Simulation summary

At the r2SCAN meta-GGA level, MgNiSi<sub>3</sub> in Cmmm shows a volume per atom of 15 Å³ per atom. According to r2SCAN meta-GGA, ZrTi<sub>2</sub>S in Cmcm has a volume per atom of 16 Å³ per atom. According to r²SCAN+rVV10, CuSi2P3 in Cc has a volume per atom of 18 Å³ per atom. According to r2SCAN meta-GGA, geikielite (magnesium titanate) has a volume per atom of 10 Å³ per atom. As measured, it has a volume of 10.25 Å³/atom (diffraction).